{"formula": "TiPtS₃Te", "sg": "P3m1, trigonal", "xc": "r²SCAN+rVV10", "enthalpy of formation [eV per atom]": -0.9}
{"formula": "CH₇N₇O₄", "sg": "Pc, monoclinic", "case": "+3.6% equibiaxial strain in (001)", "xc": "rVV10", "remark": "doubtful", "hole effective mass (harmonic mean over directions) [mₑ]": 5.189}
{"formula": "C8H2F4O4", "sg": "C2/m", "case": "at 4.5 GPa", "xc": "HLE17", "calculated band-gap energy [eV]": 4.4}
{"formula": "La₃LuCo₄Sn₂", "sg": "Amm2, orthorhombic", "xc": "SOGGA", "magnetic moment [Bohr magnetons per atom]": 0.1}
{"formula": "C4H5IN2O", "sg": "P-1", "xc": "HSE06+D3(BJ)", "calculated band-gap energy [eV]": 4.6}
{"formula": "TaW₄Cr₄", "sg": "I4/mmm, tetragonal", "case": "P = 12 GPa", "xc": "PET-MAD-S 1.6 (machine-learned potential)", "volume per atom [Å³ per atom]": 14}
{"formula": "Mn2CoSn", "sg": "F-43m", "case": "at 10 GPa", "lab value": "Mn2CoSn (F-43m) at ambient pressure: saturation moment per atom = 0.745 μB (polycrystal, 5 K, SQUID)", "xc": "DFT-LDA", "magnetic moment [Bohr magnetons per atom]": 1.6}
{"formula": "NaZn₄As₃", "sg": "R3̄m, rhombohedral", "case": "uniaxial strain ε = +1.6% along [112̄0]", "xc": "r²SCAN", "E(ε) − E(0) [meV/atom]": 1.636, "σ (uniaxial, tension positive) [GPa]": 1.637}
{"formula": "ordered BaReRhAs₁.₅P₀.₅", "sg": "C2, monoclinic", "case": "P = 4.5 GPa", "xc": "GGA-PBEsol", "volume per atom [Å³ per atom]": 20}
{"formula": "FeCo3Si2", "sg": "C2/m", "case": "C2/m order with 41% unlike pairs", "xc": "GGA-PBEsol", "density ρ [g/cc]": 7.717, "mean nearest-neighbor separation [Å]": 2.307, "lattice constant a [Å]": 11.49, "unit-cell parameter b [Å]": 3.909, "c [Å]": 6.569, "lattice angle β of the conventional cell [deg]": 122.6}
{"formula": "YScGaN3", "sg": "Imm2", "xc": "r²SCAN+rVV10", "volume per atom [Å³ per atom]": 12}
{"formula": "wolframite-type magnesium tungstate", "case": "+1% equibiaxial strain in (001)", "xc": "GGA-PBEsol", "remark": "doubtful", "hole effective mass (harmonic mean over directions) [mₑ]": 2.495}
{"formula": "MgMn₃Hg₂Te₆", "sg": "C2, monoclinic", "xc": "HSE", "magnetic moment [Bohr magnetons per atom]": 1.2}
{"formula": "LiRuNiGa", "sg": "F-43m", "xc": "r²SCAN", "calculated band-gap energy [eV]": 0.0}
{"formula": "Pt4Se", "sg": "P-421c", "xc": "HSE", "remark": "doubtful: it includes the strain energy of another functional's geometry", "enthalpy of formation [eV per atom]": 0.0}
{"formula": "Zr4B2SbS", "sg": "P-6m2", "xc": "SevenNet-l3i5 (machine-learned potential)", "minimum optical phonon frequency ω_min at the Γ point (imaginary modes negative) [cm^-1]": 80.41}